compound; space group; case; method; calculated largest gap near E_F [eV]; calculated HOMO-LUMO gap [eV]; lab value
BaH4O2I2; No. 15; tellurium incorporated on the iodine sublattice, 1 of 8 replaced; r2SCAN; 3.091; 0.725; -
CuSrLiF6; No. 149; -; PBEsol+D3; 5.273; 0.913; -
AlInSc4N6; No. 25; neutral antisite scandium on the aluminum sublattice, periodic cell with 48 atoms; EV93; 0.791; 0.791; -
Sn2TiO4; P42/mbc; As substituting for O (next to 1 Sn and 2 Ti), 1 in 16; optB88-vdW; 0.348; 0.000; Sn2TiO4 (P42/mbc): optical gap = 1.5 eV (roughly, the onset of the photovoltage, at an unstated temperature, by surface photovoltage spectroscopy, on a powder)